Fe3LiO6 (R3, rhombohedral) by r2SCAN+U -> volume 9.7 Å3/atom
nickel metaborate (C2/c, monoclinic) by r2SCAN+U -> E_form -2.26 eV atom⁻¹
IrRhMn (P4/mmm, tetragonal), double counting: fixed, kelvin: 600 by PBEsol+DMFT at 600 K with a fixed double counting -> smaller of the magnetic-ion shares of the valence and conduction band edge states in DMFT, taken as 0 when no gap exists or a wide band sets it 0.0 %
InIBr2 (C2/m, monoclinic) by optB86b-vdW -> lattice energy (E_latt) 142.5 kJ mol⁻¹
Zr2Sc3P4 (C2/m, monoclinic) by r2SCAN+rVV10 -> volume 19.9 Å3/atom
Cr3(PO4)2 (C2) by r2SCAN+U+rVV10 -> volume 11.2 Å3/atom
AlRu2Np (Fm-3m, cubic) by r2SCAN -> shear modulus 61.3 GPa, Young's modulus E 166 GPa
ZnHfN2 (P63mc) by r2SCAN+rVV10 -> E_form -1.23 eV atom⁻¹
FeSc2AlO6 (Pmn21) by r2SCAN+U -> mass density 4.15 g cm⁻³, ΔE vs. competing phases 30 meV atom⁻¹
Tc3Nb3Na2Te6 (Pm, monoclinic) by r2SCAN+rVV10 -> volume 24.6 Å3/atom
Si2O3Br2 (R3, rhombohedral) by r2SCAN -> magnetic moment per atom 0.00 μB per atom
Ir2NiTa (Cmcm, orthorhombic) by r2SCAN -> mass density 18.48 g cm⁻³, cohesive energy (E_coh) 7.30 eV atom⁻¹, density of states at the Fermi level 0.529 per eV per atom
MoUCaO6 (P-1, triclinic) by r2SCAN+U -> E_form -3.02 eV atom⁻¹
body-centered cubic molybdenum, (110) face by r2SCAN -> vacuum work function 4.58 eV; vs expt.: work function = 4.95 eV ((110) face)
TiAl2ZnN4 (R3m, rhombohedral) by HSE06 -> theoretical band gap 2.24 eV
LiAlAsO4F (P-1, triclinic) by r2SCAN -> volume 10.4 Å3/atom